Simulation summary

crystal  symmetry  functional  remark  result  experimental value
HfNbRh6  P-6m2, No. 187  DFT (r2SCAN)  -  plasma frequency 4.95 eV; rms Fermi velocity ⟨v_F²⟩^(1/2) 3.96 ×10⁵ m/s; λ × ρ0 8.97 ×10⁻¹⁶ Ω m²; smallest principal plasma frequency 4.82 eV; maximum plasma frequency 5.01 eV; product of bulk resistivity and mean free path (ρ0λ) along the optimal axis 8.94 ×10⁻¹⁶ Ω m²  -
Pd4In  C2/m  DFT (r2SCAN)  elastically unstable  C11 265 GPa; C12 113 GPa; C13 112 GPa; C22 268 GPa; C23 95.5 GPa; C33 281 GPa  -
CsTl2BiBr6  R3, No. 146  r2SCAN+rVV10 shifted to the HSE06 gap  -  E_onset (direct absorption, α = 1/μm) 3.90 eV; calculated absorption onset relative to the band gap 0.09 eV; E_onset (direct absorption, α = 10/μm) 4.22 eV; direct optical absorption coefficient α at λ = 589 nm 0.00 per μm; ideal solar conversion efficiency of a 0.5 micron thick PV cell without phonon-assisted absorption 0.1 %  -
Mg4Zn3  P6/mmm, No. 191  DFT (r2SCAN)  -  plasma frequency 6.49 eV; rms Fermi velocity ⟨v_F²⟩^(1/2) 9.53 ×10⁵ m/s; λ × ρ0 12.2 ×10⁻¹⁶ Ω m²; smallest principal plasma frequency 6.44 eV; maximum plasma frequency 6.52 eV; product of bulk resistivity and mean free path (ρ0λ) along the optimal axis 12.2 ×10⁻¹⁶ Ω m²  -
Sc4Sb2O  I4/mmm  DFT (r2SCAN)  -  electric field gradient Vzz at Sb 0.18 ×10²¹ V/m²; quadrupole asymmetry parameter for antimony 0.00; size of the Sb NMR quadrupolar coupling CQ 2.32 MHz; highest NQR transition frequency for Sb 0.695 MHz; electric field gradient Vzz at O 4.01 ×10²¹ V/m²; quadrupole asymmetry parameter for oxygen 0.00  -
VW2Cr  P4/mmm, No. 123  DFT (r2SCAN)  -  average QTAIM atomic volume of V 9.9 Å3; average QTAIM atomic volume of W 17.6 Å3; average QTAIM atomic volume of Cr 10.9 Å3  -
YBiO3  C2/m, No. 12  DFT (r2SCAN)  -  calculated minimum direct band gap with spin-orbit coupling 3.10 eV  YBiO3 (defective fluorite-type cubic, Fm-3m): smallest direct gap 3.6 eV (film, spectroscopic ellipsometry and optical transmission)
Ca2MnPd9  P4/mmm, No. 123  DFT (r2SCAN)  -  total magnetic moment per atom 0.43 Bohr magnetons per atom  -
NiIrCuGa  Pmmm, No. 47  DFT (r2SCAN)  -  D(EF) 0.68 per eV per atom  -
TbMnO3  Pnma  r2SCAN+U  -  electron effective mass me* along the b direction 0.66 m₀; effective electron mass in the a direction 3.7 m₀; effective electron mass in the c direction 4.7 m₀  -
Pd2Al13  P-1, No. 2  DFT (r2SCAN)  -  average Bader charge of Pd -2.04 e; average Bader charge of Al 0.31 e  -
CsCo(SO4)2  P-1, No. 2  r2SCAN+U shifted to the HSE06 gap  -  long-wavelength limit of the optical refractive index n∞ 1.77; electronic part of the relative permittivity (εel) 3.13; optical constant n at 589 nm 1.89; long-wavelength birefringence 0.193; refractive-index anisotropy at 589 nm 0.314; E_onset (direct absorption, α = 1/μm) 2.75 eV  -
LaRuIn  C2/m, No. 12  DFT (r2SCAN)  -  La 5d orbital occupancy per atom 2.1; lanthanum 5d band centre (filled states only, Fermi level at zero) -2.18 eV; La 4f orbital occupancy per atom 0.2; lanthanum 4f band centre (filled states only, Fermi level at zero) -1.49 eV; Ru 4d orbital occupancy per atom 7.4; ruthenium 4d band centre (filled states only, Fermi level at zero) -2.13 eV  -
C17H11NO4  P-1, No. 2  r2SCAN+rVV10  -  electric field gradient Vzz at N -6.99 ×10²¹ V/m²; quadrupole asymmetry parameter for nitrogen 0.20; size of the N NMR quadrupolar coupling CQ 3.45 MHz; highest NQR transition frequency for N 2.77 MHz  -
Cu4Mo5O17  P-1, No. 2  DFT (r2SCAN)  -  shear modulus of elasticity 33.2 GPa; Young modulus 88.2 GPa; Poisson ratio 0.33; density ρ 5.35 g/cc; hydrostatic bulk modulus 82.9 GPa; A^U 0.43  -
Cs3SnF7  P4/mbm, No. 127  DFT (r2SCAN)  -  average QTAIM atomic volume of Cs 35.5 Å3; average QTAIM atomic volume of Sn 9.2 Å3; average QTAIM atomic volume of F 16.7 Å3  -